Computed values

compound, symmetry, system, functional, remark, result, observed
MgZn2O3, I4/mmm, "Al substituting for Zn, 25% Al", PBEsol, -, computed largest gap near E_F 0.849 eV; computed energy of the lowest unoccupied state relative to the highest occupied state 0.000 eV, "MgZn2O3 (alloy, P63mc): band gap 3.99 eV (film, optical transmission)"
monoclinic Ga2Ti2O7, P21/c, "Al atom occupying a Ga lattice site, 1 in 8", r²SCAN+D3(BJ), -, computed largest gap near E_F 3.939 eV; computed energy of the lowest unoccupied state relative to the highest occupied state 3.939 eV, -
tetragonal ordered W0.5Mo0.5 (1 0 0) surface, P4/nmm, 11.1 Å film, optB86b-vdW, doubtful, electronic density of states near the Fermi level (within about 0.2 eV) 0.770 states/eV per atom, -
trigonal TiMoS2Se2, P3m1, "Cl atom occupying a S lattice site (next to 3 Ti), 1 in 8", PET-OMAD-S (machine-learned potential), doubtful: it includes the strain energy of another functional's geometry, substitutional energy -0.76 eV, -
tetragonal Ti4Ta2CoNi, P4/mmm, -, MACE-MPA-0 (machine-learned potential), -, atomic volume 15.4 Å3/atom, -
BaTiO3, Amm2, "Er substituting for Ti, 1 in 8", MGGAC, -, net spin magnetic moment per cell 4 μB; largest local magnetic moment (spin contribution) 3.305 μB, -
Mn2SCl2, C2/m, -, r²SCAN+rVV10, -, a 6.307 angstrom; lattice parameter b 3.652 angstrom; unit cell dimension c 8.794 angstrom, -
tetragonal Sc4SbTe3, I4/mmm, "neutral Sc self-interstitial, 32-atom cell", HSE12s, -, electronic density of states near the Fermi level (within about 0.4 eV) 0.578 states/eV per atom, -